[r²SCAN] ordered Mg₀.₅Hg₀.₅Te [R3m, #160]: lattice constant a = 4.624 angstrom, unit-cell parameter c = 22.43 angstrom
[PBEsol] ordered Na₀.₅Li₀.₅Ta₀.₅Nb₀.₅O₃ [R3, #146]: lattice constant a = 5.281 angstrom, unit-cell parameter c = 14.85 angstrom
[PBE] NbSi₃C₄ [P3m1, #156]: lattice constant a = 3.149 angstrom, unit-cell parameter c = 10.67 angstrom
[PBE] tausonite (TiSrO₃), lanthanum replacing strontium, with 25% lanthanum: lattice constant a = 3.946 angstrom, ⟨d⟩ from the doped site to its 12 NNs = 2.755 angstrom, lattice volume change on a per-atom basis = 0.335 %
[PBE] ordered In₀.₄Ga₀.₆P [Cm, #8]: lattice constant a = 6.950 angstrom, length of lattice vector b = 20.16 angstrom, unit-cell parameter c = 4.010 angstrom
[PBEsol] ordered Sc₀.₆Ga₀.₄N [I4/mmm, #139]: lattice constant a = 3.111 angstrom, unit-cell parameter c = 21.93 angstrom, ρ = 5.387 g cm⁻³, average distance from each atom to its closest neighbor = 2.165 angstrom, minimum interatomic distance = 2.157 angstrom
[PBE] Zr₅C₂N₃ [R-3m, #166], sulfur replacing carbon, 1/8 substitution: lattice constant a = 3.307 angstrom, unit-cell parameter c = 40.36 angstrom, ⟨d⟩ from the doped site to its 6 NNs = 2.481 angstrom, lattice volume change on a per-atom basis = 1.802 %
[PBE] PdCo5 [P-6m2], Fe substituting for Co (site 3 of 3), 5% Fe: lattice constant a = 2.572 angstrom, unit-cell parameter c = 12.34 angstrom, ⟨d⟩ from the doped site to its 12 NNs = 2.576 angstrom, lattice volume change on a per-atom basis = 0.454 %
[PBEsol] tetragonal WSi₂ [I4/mmm, #139], biaxially strained by -0.5% in the (001) plane: lattice constant a = 3.188 angstrom, unit-cell parameter c = 7.832 angstrom [measured: unstrained WSi2 (C11b, I4/mmm): a = 3.2, c = 7.81 Å]
[PBE] intermetallic ScCu₂ [I4/mmm, #139], platinum replacing copper, 1/18 substitution: lattice constant a = 3.322 angstrom, unit-cell parameter c = 8.405 angstrom, ⟨d⟩ from the doped site to its 10 NNs = 2.764 angstrom, lattice volume change on a per-atom basis = 0.877 %
[PBE+D3(BJ)] Sb4Se3Te3 [P-1], Bi substituting for Se (6-fold site), 1 in 9: lattice constant a = 4.182 angstrom, length of lattice vector b = 7.190 angstrom, unit-cell parameter c = 9.987 angstrom, ⟨d⟩ from the doped site to its 6 NNs = 3.084 angstrom, lattice volume change on a per-atom basis = 0.613 %
[PBEsol] MoFe2B4 [Immm], W substituting for Mo, 1 in 5: lattice constant a = 2.960 angstrom, length of lattice vector b = 3.064 angstrom, unit-cell parameter c = 12.49 angstrom, ⟨d⟩ from the doped site to its 12 NNs = 2.367 angstrom, lattice volume change on a per-atom basis = 0.084 %
[PBE] Ta₃VO₁₀ (tantalum vanadium oxide) [Pm, #6], chlorine replacing oxygen (site 3 of 10), with 10% chlorine: lattice constant a = 3.904 angstrom, length of lattice vector b = 3.916 angstrom, unit-cell parameter c = 12.93 angstrom, ⟨d⟩ from the doped site to its 3 NNs = 2.446 angstrom, lattice volume change on a per-atom basis = 2.636 %
[PBE] ordered Ga₀.₅Al₁.₅O₃ [R3, #146]: lattice constant a = 4.872 angstrom, unit-cell parameter c = 13.24 angstrom, ρ = 4.513 g cm⁻³, average distance from each atom to its closest neighbor = 1.887 angstrom, mean Al–neighbor distance (6 nearest neighbors) = 1.936 angstrom
[PBE] Hf₂ZrC₃ (hafnium zirconium carbide) [P-3m1, #164]: lattice constant a = 3.303 angstrom, unit-cell parameter c = 8.093 angstrom, ρ = 10.52 g cm⁻³, average distance from each atom to its closest neighbor = 2.332 angstrom, minimum interatomic distance = 2.328 angstrom
[PBE] intermetallic Fe₃Co₅Pt₂ [P4/mmm, #123]: lattice constant a = 2.799 angstrom, unit-cell parameter c = 15.71 angstrom
[LDA] chalcopyrite-type SnZnP₂, gold replacing zinc, 1/8 substitution: lattice constant a = 5.560 angstrom, unit-cell parameter c = 11.25 angstrom, ⟨d⟩ from the doped site to its 4 NNs = 2.387 angstrom, lattice volume change on a per-atom basis = 0.518 %
[PBEsol] Mo₃S₄Se₂, 2D sheet: lattice constant a = 3.182 angstrom, length of lattice vector b = 16.50 angstrom, z_max − z_min of the atomic positions = 3.459 angstrom
[PBEsol] ZrN (zirconium nitride) [P6₃/mmc, #194], biaxially strained by +0.8% in the (0001) plane: lattice constant a = 3.190 angstrom, unit-cell parameter c = 5.420 angstrom
[PBEsol] calcite-type AlBO₃: lattice constant a = 4.478 angstrom, unit-cell parameter c = 13.72 angstrom [measured: a = 4.464, c = 13.745 Å (diffraction)]
[PBEsol] LiGaS₂ (lithium gallium sulfide) [P3m1, #156]: lattice constant a = 3.791 angstrom, unit-cell parameter c = 6.428 angstrom
[PBE] YGa₂Al₃N₆ (yttrium gallium aluminum nitride) [Cm, #8]: lattice constant a = 11.84 angstrom, length of lattice vector b = 3.261 angstrom, unit-cell parameter c = 7.766 angstrom
[PBEsol] intermetallic AuAg₃In [R3m, #160], mercury replacing gold, +1.5% equibiaxial strain parallel to (0001), Hg doping level 14.3%: lattice constant a = 3.024 angstrom, unit-cell parameter c = 34.44 angstrom, ⟨d⟩ from the doped site to its 12 NNs = 2.964 angstrom, lattice volume change on a per-atom basis = 0.132 %
[r²SCAN] ordered PtPdGe₀.₅Si₁.₅ [Pm, #6]: lattice constant a = 5.650 angstrom, length of lattice vector b = 3.562 angstrom, unit-cell parameter c = 12.15 angstrom, angle β between the conventional lattice vectors a and c = 90.21 deg